ScGe2 [Cmcm, No. 63] by r²SCAN -> unit cell dimension a 3.874 Å, b-axis lattice constant 15.03 Å, cell length c 3.788 Å, density ρ 5.729 g/cc, mean nearest-neighbor separation 2.681 Å, shortest Ge nearest-neighbour distance 2.534 Å
Ti3ZnAl2 [Cmmm, No. 65] by TM -> average volume per atom 15.5 A^3/atom
HfSn3SSe7 [P3m1], +2.4% biaxial strain in the (0001) plane by LDA -> average volume per atom 24.4 A^3/atom
SnB2TiS6 [R-3], -0.5% biaxial strain in the (0001) plane by PET-OMat-S (machine-learned potential) -> average volume per atom 20.3 A^3/atom
H5NCl2 [Imm2, No. 44] by PET-OMat-S+D3(BJ) (machine-learned potential) -> wavenumber of the lowest-lying optical phonon at the Brillouin zone centre (negative if imaginary) 77.03 1/cm
ZnO [R3m, No. 160] by PET-OMAD-S (machine-learned potential) -> average volume per atom 11.8 A^3/atom [observed: ZnO (P63mc): volume = 11.90 Å³/atom (298 K, diffraction)]
Mo4W [P-1] by PBEsol+DMFT -> calculated energy gap 0.00 eV
LaCoIn5 [P4/mmm, No. 123] by GGA-PBEsol -> unit cell dimension a 4.589 Å, cell length c 7.556 Å, density ρ 8.055 g/cc, mean nearest-neighbor separation 2.855 Å [observed: a = 4.639, c = 7.615 Å]